First-principles data

Within mBJ, LiLaTe2O8 [I-4, no. 82] is found to have a calculated electronic band gap of 4.30 eV. RbAsF6 [R-3, no. 148] (uniaxial strain ∥ [0001]: -1.6%) was studied in DFT-PBE, where its mean atomic volume equals 17.9 Å³/atom. In2BAlN4 [Cm] was studied in DFT-PBE, where its mean atomic volume equals 11.8 Å³/atom. Within WC, NaSbOSe [R3m, no. 160] is found to have a mean atomic volume of 19.5 Å³/atom. Within DFT-r2SCAN, ZrNbGe4 [F222, no. 22] (in the TiNbGe4 lattice) is found to have an electronic DOS in a window of about ±0.2 eV centered on the Fermi energy of 0.276 states/eV per atom. Nb was studied in DFT-PBEsol, where its ρ equals 8.850 g/cm^3, its mean nearest-neighbour (NN) spacing equals 2.829 angstrom, its unit-cell parameter a equals 3.267 angstrom and its average of the 8 shortest interatomic distances from the Nb site equals 2.829 angstrom. In experiments on it, the density is 8.57 g/cm³ (bc cubic, 293 K) and a = 3.3 Å (body-centred cubic, 300 K, X-ray diffraction). Within GFN1-xTB (tight binding), SnGeSi4 [Cm, no. 8] (uniaxial strain ∥ [100]: +1.6%) is found to have an E_strained − E_unstrained of 2.250 meV atom⁻¹ and a longitudinal stress in uniaxial tension (+) or compression (−) of 1.738 GPa. Within PET-OMat-S (machine-learned potential), Zn5Si [R32, no. 155] is found to have a mean atomic volume of 16.0 Å³/atom. Within DFT-PBE, H2PbNi2As2O10 [C2/m, no. 12] (remark: not the ground state) is found to have a ρ of 5.370 g/cm^3, a mean nearest-neighbour (NN) spacing of 1.624 angstrom, a unit-cell parameter a of 9.299 angstrom, a lattice constant b of 6.184 angstrom, a unit-cell edge length c of 7.711 angstrom and an angle β between the conventional lattice vectors a and c of 117.4 degrees. Sr3MnVO6 [R-3c, no. 167] was studied in PBE+U, where its highest spin moment of any atom equals 4.550 Bohr magnetons. Within DFT-HSE06, Li2GeWO6 [P4/m, no. 83] is found to have a calculated minimum direct energy gap of 3.613 eV. Within DFT-PBE, Y2ScAsN4 [Pmm2, no. 25] is found to have a distance from N to its farthest first-shell neighbor of 2.381 angstrom. Within MACE-MPA-0 (machine-learned potential), Ti2TaWN4 [P3m1, no. 156] (+1.5% (0001) biaxial strain) is found to have an E_strained − E_unstrained of 9.348 meV atom⁻¹ and an avg. in-plane stress (+ = tension) of 9.621 GPa. Within DFT-PBEsol, a sheet of CaH2O2 (+1.5% biaxial strain in its plane) is found to have an E_strained − E_unstrained of 1.986 meV atom⁻¹ and an average in-plane stress (tensile positive) of 0.912 N/m. Within DFT-PBE, Li8CoO6 [P63cm] (+2% uniaxial strain along [0001]) is found to have a mean atomic volume of 9.6 Å³/atom. WMoTe4 [P-3m1, no. 164] (-0.8% (0001) biaxial strain) was studied in rev-vdW-DF2, where its average electron effective mass equals 0.46 m_0. Within DFT-PBE, ZrPt2NiGe4 [Pm] (-1% uniaxial strain along [010]) is found to have a calculated electronic band gap of 0.00 eV. SnSiC2 [P3m1, no. 156] (-3% [0001] uniaxial strain, lateral dimensions fixed) was studied in PW91, where its reciprocal of the direction-averaged inverse hole effective mass equals 0.565 m_0. Within DFT-PBEsol, monoclinic RhBi2 (+3% (001) biaxial strain) is found to have a calculated electronic band gap of 0.00 eV. Experiment gives unstrained RhBi2 (phase not stated) a band gap of 0 eV (a metal, no gap). Within r2SCAN+D3(BJ), SiSe2 [Pa-3] is found to have an electronic DOS in a window of about ±0.4 eV centered on the Fermi energy of 0.338 states/eV per atom. HfMoCN [P3m1, no. 156] was studied in DFT-r2SCAN, where its ρ equals 10.76 g/cm^3, its mean nearest-neighbour (NN) spacing equals 2.194 angstrom and its unit-cell parameter a equals 3.117 angstrom. Within DFT-PBE, GaInAsBi [R3m, no. 160] (remark: doubtful) is found to have a Voigt–Reuss–Hill shear modulus of 20.93 GPa, a Young's modulus (Voigt–Reuss–Hill average) of 53.84 GPa, a single-crystal elastic constant C11 of 72.41 GPa, a single-crystal elastic constant C12 of 29.16 GPa, a single-crystal elastic constant C13 of 22.98 GPa and a single-crystal elastic constant C33 of 82.56 GPa. Within rVV10, α-SnO is found to have a calculated electronic band gap of 0.38 eV. When it is measured, the band gap is 0.7 eV (indirect, approximate). In2BN3 [Cmc21, no. 36] was studied in PET-OMAD-S+D3(BJ) (machine-learned potential), where its ΔH_f equals -0.33 eV/atom.